{"compound": "Mg2Ge2As3P", "space_group": "C2, #5", "system": "selenium at an interstitial site", "method": "the study of a defect (r2SCAN, against HSE06's band edges)", "energy of formation of the defect with the Fermi energy at the gap centre, in the growth limit that favours it [eV]": 2.86, "midgap interstitial formation energy E_form relative to the elemental phase [eV]": 1.16}
{"compound": "Al2Ge2O7", "space_group": "C2/c, #15", "method": "DD-RSH-CAM with spin-orbit coupling", "computed Eg [eV]": 7.99}
{"compound": "CrB-type ScSi", "measured": "density = 3.36 g/cm³ (CrB type)", "method": "r2SCAN+rVV10", "volumetric mass density [g cm⁻³]": 3.37, "energy above the lowest-energy combination of other phases [meV atom⁻¹]": -78, "atomisation energy per atom [eV atom⁻¹]": 5.41, "DOS at the Fermi level [per eV per atom]": 0.48}
{"compound": "Li3Ni4Ge2", "space_group": "P-3m1, #164", "method": "DFT-r2SCAN", "remark": "the magnetic order is undecided", "net spin moment [μB/atom]": 0.05}
{"compound": "Y16FeSe15S16", "space_group": "P1, #1", "method": "DFT-r2SCAN", "formation energy per atom [eV atom⁻¹]": -1.94}
{"compound": "ordered Hg0.25Cd0.75Te", "space_group": "I-42m, #121", "measured": "Hg0.25Cd0.75Te (alloy, F-43m): optical gap = 1.03 eV (film, electrodeposited, annealed at 300 C, optical absorption), optical gap = 1.15 eV (film, electrodeposited as x = 0.72, annealed at 300 C with Hg loss, optical absorption)", "method": "HSE06+D3", "computed minimum vertical gap between the valence and conduction bands [eV]": 1.26, "computed E_gap with SO coupling [eV]": 0.96, "volumetric mass density [g cm⁻³]": 6.50, "energy above the lowest-energy combination of other phases [meV atom⁻¹]": 5}
{"compound": "rhombohedral FeF3", "space_group": "R-3c", "system": "(10-14) surface", "method": "r2SCAN+U", "specific surface energy [J m-2]": 0.82}
{"compound": "BaMg2Si2O7", "space_group": "Cmcm", "method": "DFT-r2SCAN", "modulus of rigidity (G) [GPa]": 33, "E-modulus [GPa]": 87}
{"compound": "alpha-NaAlO2", "space_group": "R-3m", "method": "RPA on RPBE's orbitals, for r2SCAN+rVV10's lowest face", "surface energy γ (RPA) [J m-2]": 0.85}
{"compound": "CeB2C", "space_group": "R-3m, #166", "method": "DFT-r2SCAN", "K0 [GPa]": 156}
{"compound": "Ba15VGe16Si16", "space_group": "P1, #1", "method": "DFT-r2SCAN", "remark": "the magnetic order is undecided", "net spin moment [μB/atom]": 0.06}
{"compound": "Ca8La8Mn7Fe8HfO48", "space_group": "P1", "method": "r2SCAN+U", "formation energy per atom [eV atom⁻¹]": -2.78}
{"compound": "scheelite CaWO4", "system": "(001) surface plane", "method": "r2SCAN+rVV10", "CBM depth below vacuum (semi-local functional) [eV]": 3.37, "ionisation potential from a semi-local functional [eV]": 7.92}
{"compound": "Cr9CoB6", "space_group": "I4/m, #87", "method": "DFT-r2SCAN", "volumetric mass density [g cm⁻³]": 6.72, "energy above the lowest-energy combination of other phases [meV atom⁻¹]": 44, "atomisation energy per atom [eV atom⁻¹]": 4.85, "DOS at the Fermi level [per eV per atom]": 0.54}
{"compound": "Sc2ZrN3", "space_group": "Immm, #71", "method": "r2SCAN, for its lowest face", "γs [J m-2]": 1.47, "Φ [eV]": 2.10}
{"compound": "Zn8MnTa15N32", "space_group": "P1, #1", "system": "(010) surface plane", "method": "DFT-r2SCAN", "specific surface energy [J m-2]": 1.40}
{"compound": "BaGa2B2O7", "space_group": "Cmcm, #63", "method": "DD-r2SCANH with spin-orbit coupling", "computed Eg [eV]": 7.89}
{"compound": "scheelite-type GdVO4", "measured": "GdVO4 (I41/amd): volume = 13.86 Å³/atom (293 K, diffraction)", "method": "r2SCAN+U", "volume [Å^3/atom]": 12.2}
{"compound": "ordered InAs0.875P0.125", "space_group": "F-43m, #216", "method": "r2SCAN+rVV10", "modulus of rigidity (G) [GPa]": 29, "E-modulus [GPa]": 76}
{"compound": "Mg3Pt4Al", "space_group": "P4/mmm, #123", "method": "DFT-r2SCAN", "mean E_vac for a set of vacancies [eV]": 0.98}
{"compound": "Cu4AuZn", "space_group": "C2/m", "method": "DFT-r2SCAN", "formation energy per atom [eV atom⁻¹]": -0.07}
{"compound": "B3 AlP", "system": "non-spin-polarized", "method": "r2SCAN+rVV10", "volume [Å^3/atom]": 20.5}
{"compound": "USb2O6", "space_group": "C2/m, #12", "method": "DD-RSH-CAM with spin-orbit coupling", "computed DD-RSH-CAM minimum direct gap minus fundamental gap [eV]": 0.00}
{"compound": "MgSb2", "space_group": "Immm, #71", "method": "r2SCAN+rVV10", "computed Eg [eV]": 0.00}